Crystal  Symmetry  System  measured  Functional  Calculated VBM–CBM gap [eV]
Pb3Si4C3  R3m  -  -  DFT (PBEsol)  0.00
Ta3NbRu2  P1  -  -  r2SCAN+SOC  0.00
Nb2Se3  P2_1/m  strained +1.5% in shear between [001] and [010]  unstrained Nb2Se3 (P21/m): band gap = 0 eV (a metal, no gap)  GFN1-xTB (tight binding)  0.00
Rb4AuI2Cl  P2/m  -  -  HSE06 hybrid DFT  3.91